- B2 MgAg (Pm-3m), +3% biaxial strain in the (001) plane: PBE+D3(BJ) (remark: doubtful: the k-mesh, or the interpolation on it, may be too coarse; without LO-TO splitting) highest optical phonon frequency at Γ 208 cm⁻¹
- γ-TiCu, ε_biax = +3% in the (001) plane: EAM (force field) total energy per atom referenced to zero strain 5.721 meV atom⁻¹, mean in-plane normal stress in the tension-positive convention 1.946 GPa
- chalcopyrite AgAlS₂: PBE atomic volume 22 Å³ per atom [measured: volume = 20.80 Å³/atom (diffraction)]
- InAlP2 (P3m1), -4.5% biaxial strain in the (0001) plane: PBE electron band mass 0.36 m0
- FeAs₂ (Pnnm), uniaxially strained by +3% along [100], zero transverse strain: GW (G0W0 from PBEsol) calculated band gap 0.4 eV [measured: unstrained FeAs2 (Pnnm): band gap = 0.22 eV (298 K)]
- MoP (P-6m2), ε_biax = +1.5% in the (10-10) plane: PBEsol calculated band gap 0.0 eV [measured: unstrained MoP (P-6m2): band gap = 0 eV (a metal, no gap)]
- PtAl (R-3m): MACE-MPA-0 (machine-learned potential) (remark: without LO-TO splitting) highest optical phonon frequency at Γ 255 cm⁻¹
- GaAlO₃ (R3m): rev-vdW-DF2 lowest Γ-point phonon frequency excluding acoustic modes (imaginary reported as negative) 111.6 cm⁻¹
- MoTaC₂ (P-3m1), constrained to the MoVC₂ lattice: r2SCAN ρ(300 K) 27 μΩ cm
- Ti₂In (I4/mmm): PBEsol mean density of states in a window of roughly ±0.2 eV centred on EF 1.134 states/eV per atom, mean carrier speed at the Fermi energy 2.578 10⁵ m/s, intraband plasma frequency ωp (isotropic average) 3.990 eV, ħω_p,ab 4.171 eV, direction-averaged ρλ 10.19 10⁻¹⁶ Ω m², bulk resistivity × MFP, basal plane 8.951 10⁻¹⁶ Ω m²
- HfTi₂C₃ (I4/mmm): PBEsol bulk modulus 254 GPa
- ScInGaN3 (P3m1): PET-OMat-S+D3(BJ) (machine-learned potential) lowest Γ-point phonon frequency excluding acoustic modes (imaginary reported as negative) 108.4 cm⁻¹